DFT results

Formula	Space group	Functional	Volume [Å^3/atom]	lab value
VFe2Si	Fm-3m	PBEsol	10.7	volume = 11.15 Å³/atom (diffraction)
intermetallic LaAl₄	I4/mmm, No. 139	PBEsol	20.8	-